When lanthanum indium oxide [P63/mmc, #194] (under uniaxial strain of -1% in the [11-20] direction) is calculated with DD-PBE0, the calculated smallest direct gap is 4.571 eV.
When LuScSe2BrCl [Pmm2, #25] (in the LuScS2BrCl lattice) is calculated with HSE06+D3, the calculated smallest direct gap is 2.448 eV.
We ran DD-r2SCANH on Ba2InO3Br [P4/nmm] and found that its calculated smallest direct gap is 4.954 eV.
When ScInAlN3 [P3m1, #156] ((0001) in-plane biaxial strain of +2%) is calculated with QSGW, the calculated smallest direct gap is 3.833 eV.
When Au3NbSe2Te2 [Cmm2] is calculated with PBEsol, the calculated smallest direct gap is 1.152 eV.
We ran GLLB-SC on Sr2GeSe4 [Ama2] (-0.75% biaxial strain in the (001) plane) and found that its calculated smallest direct gap is 3.117 eV. Experiment gives unstrained Sr2GeSe4 (Ama2) a band gap of 2.0 eV (optical).
When Ca2MgN2 [C2/m] (-1% biaxial strain in the (001) plane) is calculated with PBEsol, the calculated smallest direct gap is 0.248 eV.
When In2Ga4AlP7 [Imm2, #44] is calculated with HSE06, the calculated smallest direct gap is 2.091 eV.
When MgZn2Cl6 [C2/m] is calculated with RS-DDH, the calculated smallest direct gap is 7.408 eV.
We ran SG4 on AlB2N3 [Imm2] (at 20 GPa) and found that its calculated smallest direct gap is 2.992 eV.
We ran mTASK on MgHgZnSe3 [P3m1, #156] (-3% (11-20) biaxial strain, out-of-plane dimension fixed) and found that its calculated smallest direct gap is 1.556 eV.
When Ca2ThS4 [Cmmm, #65] (under uniaxial strain of -3% in the [001] direction) is calculated with WC, the calculated smallest direct gap is 2.486 eV.